DFT results

Task: estimate the r2SCAN+D3(BJ) result for trigonal NbGe₂Sb (P3m1).
Answer: volume 24.3 Å³ per atom

Task: estimate the r2SCAN meta-GGA result for tetragonal NaLaZr₂O₆ (P4/mmm) (at a pressure of 12 GPa).
Answer: volume 13.1 Å³ per atom

Task: estimate the DFT (PBE) result for cubic SrHF (F-43m) ((001) in-plane biaxial strain of +1.5%).
Answer: volume 17.2 Å³ per atom

Task: estimate the DFT (PBE) result for orthorhombic NbMoCo₂Si₂ (Pmn2₁).
Answer: volume 13.0 Å³ per atom

Q: What does GFN1-xTB (tight binding) give for rhombohedral Si₂CGe (R3m) (ε_[0001] = +1%, uniaxial)?
A: The volume is 16.7 Å³ per atom.

Task: estimate the DFT-LDA result for monoclinic ordered Sn₀.₂₅Ge₀.₇₅Se₀.₇₅Te₀.₂₅ (Pm).
Answer: volume 24.0 Å³ per atom

Task: estimate the r2SCAN meta-GGA result for BaHfSn2O7 (Imma).
Answer: volume 13.4 Å³ per atom

Q: What does DFT (PBEsol) give for tetragonal ordered NaTa₀.₅Nb₀.₅O₃ (P4/mmm) (ε_[100] = -3%, uniaxial)?
A: The volume is 12.0 Å³ per atom.

Task: estimate the PET-OMat-S (machine-learned potential) result for tetragonal TbCoAgB₂ (I-4m2).
Answer: volume 12.9 Å³ per atom

Task: estimate the SevenNet-0 (machine-learned potential) result for tetragonal SnHfO₂S (P4/mmm).
Answer: volume 17.1 Å³ per atom

Q: What does rev-vdW-DF2 give for MnNbS4 (Amm2) (+1.6% biaxial strain in the (100) plane)?
A: The volume is 18.4 Å³ per atom.

Task: estimate the DFT (PBEsol) result for orthorhombic CoNiGeSi (Pmm2) (ε_[100] = -0.75%, uniaxial).
Answer: volume 11.8 Å³ per atom

Task: estimate the MACE-MPA-0 (machine-learned potential) result for orthorhombic HfTiN (Cmmm) (ε_[010] = -2.4%, uniaxial).
Answer: volume 13.8 Å³ per atom

Task: estimate the DFT (PBE) result for tetragonal Ba₂ScTaO₆ (P4/mmm).
Answer: volume 14.4 Å³ per atom

Task: estimate the rev-vdW-DF2 result for NiTi martensite ((010) in-plane biaxial strain of -4.5%).
Answer: volume 13.1 Å³ per atom
Experimentally, unstrained NiTi (P21/m) has a volume of 13.68 Å³/atom (diffraction).

Q: What does DFT (PBEsol) give for hexagonal Hg₃PAs (P-6m2)?
A: The volume is 25.6 Å³ per atom.

Task: estimate the DFT (PBEsol) result for rhombohedral AgAlGe₂O₆ (R-3).
Answer: volume 12.5 Å³ per atom

Task: estimate the DFT (PBEsol) result for fluorite-type CoSi₂ ((111) in-plane biaxial strain of -0.5%).
Answer: volume 12.4 Å³ per atom
Experimentally, unstrained CoSi2 (Fm-3m) has a volume of 12.87 Å³/atom (diffraction).

Task: estimate the PET-OMat-S+D3(BJ) (machine-learned potential) result for monoclinic In₃Sb₃Se₄Te₅ (Cm).
Answer: volume 28.5 Å³ per atom

Task: estimate the PBE+D3(BJ) result for monoclinic AsSbSe₂Te (P2/m).
Answer: volume 25.8 Å³ per atom

Q: What does GFN1-xTB (tight binding) give for monoclinic ordered WS₁.₂₅Se₀.₇₅ (Cm) (Cm-type order, 55% pairs of dissimilar atoms)?
A: The volume is 17.6 Å³ per atom.

Q: What does PET-OMat-S (machine-learned potential) give for trigonal AuCrS₂ (P-3m1)?
A: The volume is 17.4 Å³ per atom.
Experiment gives AuCrS2 (R3m) a volume of 18.78 Å³/atom (diffraction).

Task: estimate the vdW-DF-cx result for Co4N (Pm-3m) (spins alternating (111) planes).
Answer: volume 9.9 Å³ per atom

Q: What does rigid-ion Morse (force field) give for bridgmanite (MgSiO₃)?
A: The volume is 8.7 Å³ per atom.
Experiment gives MgSiO3 (Pnma) a volume of 8.13 Å³/atom (diffraction).